First-principles data

| Compound | Space group | Case | Theory | Remark | Result | experiment |
|---|---|---|---|---|---|---|
| ZnSnO₃ | Pca2₁ | - | GGA-PBEsol | doubtful | mh* (harmonic average over directions) 2.384 m_0 | - |
| AgH₄SbO₄ | P2/m | - | LAK | - | mh* (harmonic average over directions) 1.610 m_0 | - |
| KLaInTaO₆ | P4mm | - | GGA-PBEsol | doubtful | mh* (harmonic average over directions) 1.506 m_0 | - |
| rhombohedral BiFeO₃ | - | - | mBJ | doubtful | mh* (harmonic average over directions) 1.634 m_0 | - |
| corundum-type In2O3 | R-3c | - | WC | doubtful | mh* (harmonic average over directions) 1.644 m_0 | - |
| Cs2ClBr | C2/m | -0.8% biaxial strain in the (001) plane | GGA-PBE | doubtful | mh* (harmonic average over directions) 2.496 m_0 | - |
| chalcopyrite ZnSnP₂ | I-42d | - | r²SCAN | - | mh* (harmonic average over directions) 0.183 m_0; Voigt–Reuss–Hill shear modulus 43.66 GPa; polycrystalline Young's modulus (Hill) 109.4 GPa; C11 111.8 GPa; C12 53.99 GPa | - |
| Y₂In₃N₅ | R-3m | - | GGA-PBEsol | doubtful | mh* (harmonic average over directions) 0.733 m_0 | - |
| Al₃P₂As | Pmm2 | - | r²SCAN | - | mh* (harmonic average over directions) 0.426 m_0 | - |
| Li₂Bi₂SO₃ | Imm2 | - | PBE+D3(BJ) | - | mh* (harmonic average over directions) 0.929 m_0 | - |
| Ga₂Al₂SnO₈ | C2/m | +3% strain along [001], no Poisson relaxation | GGA-PBE | - | mh* (harmonic average over directions) 2.803 m_0; strain energy 8.652 meV atom⁻¹; uniaxial stress (+ tensile, − compressive) 8.385 GPa | - |
| CsLiZnF₄ | P4/mmm | at p = 8 GPa | PBE+D3 | - | mh* (harmonic average over directions) 1.341 m_0 | - |
| cubic CsPbBr₃ | - | (001) in-plane biaxial strain of +0.75% | DFT-LDA | - | mh* (harmonic average over directions) 0.114 m_0; strain energy 0.793 meV atom⁻¹; average of the two in-plane principal stresses (tension taken as positive) 0.484 GPa | unstrained CsPbBr3 (Pnma): hole mass 0.24 m_e (single crystal, angle-resolved photoelectron spectroscopy) |
| W₃MoSe₈ | P-6m2 | (0001) in-plane biaxial strain of -3% | LAK | - | mh* (harmonic average over directions) 0.610 m_0 | - |
| NaLaZr2O6 | I-42m | - | GGA-PBE | - | mh* (harmonic average over directions) 1.279 m_0 | - |
| Al₂TeSe | R3m | - | PBE+D3(BJ) | - | mh* (harmonic average over directions) 0.330 m_0 | - |
| YTlO3 | R32 | - | AM05 | - | mh* (harmonic average over directions) 1.952 m_0 | - |
| WSeS | - | two-dimensional crystal, +2.25% uniaxial strain along the shortest lattice vector, other dimensions fixed | GFN1-xTB (tight binding) | - | mh* (harmonic average over directions) 0.753 m_0; strain energy 5.147 meV atom⁻¹; uniaxial stress (tension positive) 2.338 N/m | - |
| YAl2N3 | C2/c | - | r²SCAN | - | mh* (harmonic average over directions) 0.538 m_0 | - |
| rhombohedral Al₄C₃ | R-3m | (0001) in-plane biaxial strain of +1.5% | r²SCAN | - | mh* (harmonic average over directions) 0.704 m_0 | - |
| Li₂SrSnS₄ | I-42m | -1.2% [100] uniaxial strain | PBE+D3(BJ) | - | mh* (harmonic average over directions) 0.772 m_0; strain energy 0.725 meV atom⁻¹; uniaxial stress (+ tensile, − compressive) -0.887 GPa | - |
| Hf₃Si₃N₈ | P-6 | - | GGA-PBE | - | mh* (harmonic average over directions) 3.823 m_0 | - |
| Ga₂Al₂SiO₈ | C2/m | (001) in-plane biaxial strain of +0.8% | GGA-PBE | doubtful | mh* (harmonic average over directions) 3.572 m_0 | - |
| Mo2S3Se | - | sheet | GGA-PBE | doubtful | mh* (harmonic average over directions) 0.597 m_0 | - |
| BiSeI | Pnma | +1.6% [010] uniaxial strain | PBE+D3(BJ) | doubtful | mh* (harmonic average over directions) 0.714 m_0 | - |
| GeTiO₄ | P-42₁m | cell parameters taken from GeSiO₄ | GGA-PBE | - | mh* (harmonic average over directions) 1.581 m_0 | - |
| SiGe₅N₈ | Pm | (001) in-plane biaxial strain of +1.2% | GGA-PBEsol | doubtful | mh* (harmonic average over directions) 1.558 m_0; strain energy 3.481 meV atom⁻¹ | - |
| wurtzite MgO | P63mc | +3% biaxial strain in the (11-20) plane, other dimensions held | DFT-LDA | - | mh* (harmonic average over directions) 0.978 m_0 | - |
| TiSi4C5 | R3m | +1% biaxial strain in the (0001) plane | mBJ | - | mh* (harmonic average over directions) 0.803 m_0 | - |
| Na₂MgSe₂ | Ibam | -2.4% [001] uniaxial strain | DFT-LDA | doubtful | mh* (harmonic average over directions) 1.022 m_0 | - |
| Sc₂InN₃ | Immm | -1.2% [100] uniaxial strain | AM05 | doubtful | mh* (harmonic average over directions) 0.587 m_0 | - |
| HfZrTi₂S₈ | Cmm2 | (001) in-plane biaxial strain of +2% | GGA-PBE | - | mh* (harmonic average over directions) 0.293 m_0; strain energy 6.387 meV atom⁻¹; average of the two in-plane principal stresses (tension taken as positive) 2.403 GPa | - |